First-principles data

Task: estimate the MACE-MPA-0 (machine-learned potential) result for InGa2AlO6 (space group R3) (+0.5% biaxial strain in the (0001) plane).
Answer: E_strained − E_unstrained 0.699 meV/atom and average in-plane normal stress (+ tensile, − compressive) 2.059 GPa

Q: What does PBEsol give for C54 titanium disilicide (+0.5% isotropic strain within the (001) plane)?
A: The D(E) averaged from about 0.2 eV below to about 0.2 eV above EF is 0.373 states/eV per atom.

Q: What does PBEsol give for ordered Ga0.75Al0.25As (space group I-42m) (+3% uniaxial deformation along [100]) (remark: without LO-TO splitting)?
A: The highest optical phonon frequency at Γ is 347 cm-1.

Q: What does GFN1-xTB (tight binding) give for GeSi2N4 (space group R3m) (under 4 GPa)?
A: The calculated direct band gap is 3.081 eV.

Q: What does PBE give for Al4RhCo3 (space group Im-3m) (with the lattice vectors of Ru3RhAl4)?
A: The bulk modulus is 108 GPa.

Q: What does PBE give for nickel(II) sulfide (space group Fm-3m)?
A: The crystallographic density Dx is 5.660 g/cm³, the average nearest-neighbour interatomic distance is 2.370 angstrom, the a-axis lattice constant is 4.740 angstrom and the avg. NN distance at the S site (6 neighbors) is 2.370 angstrom.
In experiments on NiS (rhombohedral, R3m), the density is 5.5 g/cm³.

Q: What does PBEsol give for W3Zr2N5 (space group R-3m) (under 20 GPa)?
A: The a-axis lattice constant is 3.066 angstrom, the c-axis lattice parameter is 37.07 angstrom, the crystallographic density Dx is 13.27 g/cm³, the average nearest-neighbour interatomic distance is 2.133 angstrom and the avg. NN distance at the W site (6 neighbors) is 2.134 angstrom.

Task: estimate the PBE result for BiTlCs2Br6 (space group I4/mmm).
Answer: a-axis lattice constant 8.551 angstrom, c-axis lattice parameter 12.10 angstrom, crystallographic density Dx 4.349 g/cm³ and average nearest-neighbour interatomic distance 3.186 angstrom

Q: What does PET-OMat-S (machine-learned potential) give for epsilon-indium(III) sulfide (+3% isotropic strain within the (11-20) plane)?
A: The volume is 23.6 A^3/atom.
In the lab, unstrained In2S3 (R-3c) shows a volume of 21.83 Å³/atom (diffraction).

Task: estimate the GFN1-xTB (tight binding) result for h-BN (space group P63/mmc) (-0.75% biaxial strain in the (0001) plane).
Answer: volume 9.1 A^3/atom
Experimentally, unstrained BN (P63/mmc) has a volume of 9.04 Å³/atom (diffraction).

Q: What does PBE give for SnTi2Ba3O9 (space group P4/mmm) (remark: doubtful)?
A: The hole effective mass (harmonic mean over directions) is 1.207 m₀.

Task: estimate the MACE-MPA-0 (machine-learned potential) result for La2Au4AgSn (space group R-3m).
Answer: volume 23.6 A^3/atom

Q: What does AM05 give for theta-dinickel silicide (space group P63/mmc)?
A: The D(E) averaged from about 0.2 eV below to about 0.2 eV above EF is 0.581 states/eV per atom.

Task: estimate the r²SCAN result for NaLiBi2Hf4O12 (space group Pm).
Answer: calculated direct band gap 4.101 eV

Task: estimate the PET-OMat-S (machine-learned potential) result for Pt5Se4 (space group P21/c).
Answer: volume 19.1 A^3/atom
Measurements on Pt5Se4 (P21/c) find a volume of 18.35 Å³/atom (diffraction).

Q: What does PBE give for SnAs2S4 (space group Pnma)?
A: The hole effective mass (harmonic mean over directions) is 1.796 m₀.

Q: What does LDA give for Ta4Ge3C (space group P-43m)?
A: The volume is 20.3 A^3/atom.

Task: estimate the MS2 result for TlYBr4 (space group Cmmm) (remark: doubtful: it includes the strain energy of another functional's geometry).
Answer: ΔHf -1.64 eV/atom

Task: estimate the PBE result for Ge2As2STe4 (space group Cm).
Answer: avg. NN distance at the As site (6 neighbors) 2.968 angstrom

Q: What does PBEsol give for NbTiO4 (space group P-4m2) (with the lattice vectors of ScNbO4)?
A: The net magnetization is 0.15 Bohr magnetons per atom.

Task: estimate the PBEsol result for ZrNbN2 (space group P-6m2).
Answer: crystallographic density Dx 7.970 g/cm³, average nearest-neighbour interatomic distance 2.215 angstrom, a-axis lattice constant 3.042 angstrom, c-axis lattice parameter 5.517 angstrom and avg. NN distance at the Nb site (6 neighbors) 2.197 angstrom

Task: estimate the PBEsol result for rutile TiO2 (space group P42/mnm).
Answer: crystallographic density Dx 4.279 g/cm³, average nearest-neighbour interatomic distance 1.943 angstrom, a-axis lattice constant 4.592 angstrom, c-axis lattice parameter 2.940 angstrom and avg. NN distance at the Ti site (6 neighbors) 1.954 angstrom
Measurements on it find a density of 4.25 g/cm³ (rutile) and a = 4.58, c = 2.95 Å (rutile).

Task: estimate the vdW-DF-C09 result for nickel(II) chloride (space group R-3m) (with the lattice vectors of NiBr2).
Answer: net magnetization 0.67 Bohr magnetons per atom

Task: estimate the PBE result for ordered Ba0.5Sr0.5TiO3 (space group P4/mmm).
Answer: calculated Eg 1.78 eV
Measurements on Ba0.5Sr0.5TiO3 (alloy, Pm-3m) find an optical gap of 3.96 eV (film).